Band gap: theory against experiment

Cd2P2Se6 (R-3)
- calculated, DD-RSH-CAM with spin-orbit coupling: 2.48 eV
- calculated, DFT-r2SCAN: 1.60 eV
- calculated, optB88-vdW: 1.05 eV
- calculated, G₀W₀@r²SCAN: 2.39 eV
- calculated, DFT (LDA): 0.95 eV
- lab: 2.28 eV (rhombohedral)

chalcopyrite CuInTe2
- calculated, DFT (LDA): 0.00 eV
- calculated, DFT-PBEsol: 0.00 eV
- calculated, DFT-HSE06: 1.02 eV
- calculated, DFT-r2SCAN: 0.43 eV
- calculated, PBE0: 1.35 eV
- lab: 0.95 eV
- lab: 1.06 eV
- lab: 0.96 eV

3C-SiC (F-43m)
- calculated, GW (G₀W₀@PBEsol): 2.23 eV
- calculated, mBJ: 2.35 eV
- calculated, GW (G₀W₀@PBE): 2.22 eV
- calculated, DFT (LDA): 1.32 eV
- calculated, DFT-HSE06: 2.25 eV
- lab: 2.39 eV (3C)
- lab: 2.2 eV (β (cubic, diamond-type))
- lab: 2.4 eV (cubic 3C zincblende)
- lab: 2.36 eV (3C, 300 K)

perovskite LaVO3 (Pnma)
- calculated, DFT-PBE: 0.00 eV
- calculated, DFT-HSE06: 2.65 eV
- calculated, DFT (LDA): 0.00 eV
- calculated, DFT-r2SCAN: 0.65 eV
- calculated, DFT-PBEsol: 0.00 eV
- lab: 1.0 eV (optical gap, perovskite, approximate value)

kesterite-type Cu2ZnGeS4
- calculated, DFT-HSE06: 1.95 eV
- calculated, mBJ: 1.28 eV
- calculated, DFT (LDA): 0.67 eV
- calculated, DFT-PBEsol: 0.60 eV
- calculated, PBE0: 2.69 eV
- lab: 2.25 eV (single crystal, spectroscopic ellipsometry at room temperature)
- lab: 2.11 eV (10 K, optical transmission)

wurtzite CdS (P63mc)
- calculated, GW (G₀W₀@PBEsol): 1.98 eV
- calculated, mBJ: 2.69 eV
- calculated, DFT-HSE06: 2.19 eV
- calculated, PBE0: 2.83 eV
- calculated, DFT-PBE: 1.11 eV
- lab: 2.58 eV (at 1.3 K)
- lab: 2.41 eV (wurtzite, 300 K)

Ti3GeC2 (P63/mmc)
- calculated, DFT-r2SCAN: 0.00 eV
- calculated, DFT-PBE: 0.00 eV
- calculated, DFT-PBEsol: 0.00 eV
- calculated, DFT-HSE06: 0.00 eV
- calculated, DFT (LDA): 0.00 eV
- lab: 0 eV (MAX phase, a metal, no gap)

brannerite-type MnV2O6
- calculated, PBEsol+DMFT: 1.92 eV
- calculated, DFT (LDA): 0.17 eV
- calculated, DFT-HSE06: 1.98 eV
- calculated, GW (G₀W₀@r²SCAN): 1.75 eV
- calculated, DFT-r2SCAN: 0.96 eV
- lab: 1.31 eV (powder, diffuse reflectance)